At the HSE level, Sc4RhCo2Hg (R-3m) (+1.2% biaxial strain in the (0001) plane) shows an average DOS within approximately ±0.2 eV of the Fermi level of 0.370 states/eV per atom, a spin polarisation of the electronic states near the Fermi level of 6.50 % and a largest local spin magnetic moment μ$_{spin}$ of 1.829 μB.

At the GGA-PBEsol level, monoclinic CsRbNa$_2$Cd$_2$O$_4$ (C2) (+1.2% biaxial strain parallel to (001)) shows a m$_e$* of 0.30 m_0.

At the rVV10 level, tetragonal Co$_4$Zn (I4/m) (120-degree spiral spin configuration) shows an average DOS within approximately ±0.4 eV of the Fermi level of 2.051 states/eV per atom, a largest local spin magnetic moment μ$_{spin}$ of 0.785 μB and a relative energy vs. the run started with all spins parallel of 155.5 meV per Co atom.

At the PET-OMat-S (machine-learned potential) level, LaSm3N4 (Pm-3m) (-3.6% uniaxial strain along [110]) shows a cell volume per atom of 16.6 A^3/atom.

At the rVV10 level, graphite (C) (P6$_3$/mmc) shows a cell volume per atom of 8.9 A^3/atom. Experimentally, it has a volume of 8.82 Å³/atom (diffraction).

At the GGA-PBEsol level, tetragonal FeGe$_2$ (I4/mcm) (shear strain of +4.5% between the [110] and [001] directions) shows a net spin moment of 0.36 μB/atom.

At the EAM (force field) level, tetragonal Ag$_7$Cu (I4/mmm) shows a c$_{44}$ of 50.92 GPa, a Voigt-Reuss-Hill Poisson ratio ν$_{VRH}$ of 0.362, a polycrystalline longitudinal sound velocity of 3.907 km s⁻¹, a S-wave velocity of the polycrystalline material of 1.816 km s⁻¹ and a Θ$_D$ (elastic) of 238.9 K.

At the GGA-PBEsol level, tetragonal FePt$_6$Au (I4/mmm) shows a density ρ of 19.80 g cm⁻³, an average nearest-neighbor distance of 2.759 Å, a lattice constant a of 5.543 Å, a lattice constant c of 7.769 Å and a ⟨d⟩ from the Au site to its 12 NNs of 2.763 Å.

At the GGA-PBEsol level, In3PAsSb (Pm) (-1.2% uniaxial strain along [100]) shows a cell volume per atom of 29.1 A^3/atom.

According to r²SCAN, cubic TiS$_2$ (ε_[001] = -1.6%, uniaxial) has a calculated energy band gap of 0.00 eV. Experiment gives unstrained TiS2 (1T, P-3m1) a band gap of 0.17 eV.

According to GGA-PBEsol, wurtzite HgTe (P6$_3$mc) has a c$_{44}$ of 11.33 GPa, a Voigt-Reuss-Hill Poisson ratio ν$_{VRH}$ of 0.354, a polycrystalline longitudinal sound velocity of 2.774 km s⁻¹, a S-wave velocity of the polycrystalline material of 1.320 km s⁻¹ and a Θ$_D$ (elastic) of 135.5 K. In experiments on HgTe (F-43m), the Poisson's ratio is 0.344 (isotropic average of measured elastic constants), the longitudinal speed of sound is 2.76 km/s (298 K) and the Debye temperature is 141.5 K.

At the HSE level, Mg5TeSe4 (Immm) shows a cell volume per atom of 21.5 A^3/atom.